* orthorhombic Rb2MnTe2 (space group Ibam): r²SCAN+rVV10 largest spin moment within a sphere 4.31 μB
* MgMnHfS4 (space group Imma): r2SCAN largest spin moment within a sphere 4.33 μB, best other order less best altermagnet -9.0 meV per magnetic atom
* Gd2Ni2Al (space group Immm): r2SCAN largest spin moment within a sphere 7.14 μB
* HfMnSi (space group Pnma): r2SCAN largest spin moment within a sphere 3.05 μB, best other order less best altermagnet -33 meV per magnetic atom
* cubic URhSb (space group F-43m): r2SCAN largest spin moment within a sphere 1.93 μB
* monoclinic RbK2HgF6 (space group P21/c): r2SCAN largest spin moment within a sphere 0.34 μB, best other order less best altermagnet -0.7 meV per magnetic atom
* Cu2GeF8 (space group C2/m): r²SCAN+U+rVV10 largest spin moment within a sphere 0.79 μB
* hexagonal Cs3Fe2Cl9 (space group P63/mmc): r²SCAN+U+rVV10 largest spin moment within a sphere 4.01 μB, best other order less best altermagnet -9.2 meV per magnetic atom [experiment: ordered moment 4.23 μB (hexagonal, for Fe, 1.6 K, powder neutron diffraction)]
* orthorhombic NiSO4 (space group Pmn21): r²SCAN+U largest spin moment within a sphere 1.74 μB, best other order less best altermagnet -3.6 meV per magnetic atom [experiment: NiSO4 (orthorhombic, Cmcm): ordered moment 2.1 μB (for Ni, 4.2 K)]
* La3WO7 (space group P21/m): r²SCAN+U largest spin moment within a sphere 0.41 μB, mean spin splitting in the top 1 eV of filled states 0.013 eV, mean spin splitting in the bottom 1 eV of empty states 0.009 eV, best other order less best altermagnet 0.0 meV per magnetic atom
* Y11Mg9Co4 (space group Cmmm): r2SCAN largest spin moment within a sphere 1.51 μB, best other order less best altermagnet -117 meV per magnetic atom
* tetragonal Ti9InAl2 (space group P4/mmm): r2SCAN largest spin moment within a sphere 0.56 μB, mean spin splitting in the top 1 eV of filled states 0.055 eV, mean spin splitting in the bottom 1 eV of empty states 0.061 eV, largest spin polarisation of a current 16 %, best other order less best altermagnet -9.3 meV per magnetic atom
* monoclinic CaLaMo2O6 (space group Pm): r²SCAN+U largest spin moment within a sphere 1.65 μB, best other order less best altermagnet -3.6 meV per magnetic atom
* rhombohedral MnAl (space group R-3m): r2SCAN largest spin moment within a sphere 3.20 μB [experiment: MnAl (τ, P4/mmm): ordered moment 1.94 μB (for Mn)]
* triclinic Ca2Ru7O18 (space group P-1): r2SCAN largest spin moment within a sphere 1.22 μB
* monoclinic ZnCr2O6 (space group C2/m): r²SCAN+U largest spin moment within a sphere 0.81 μB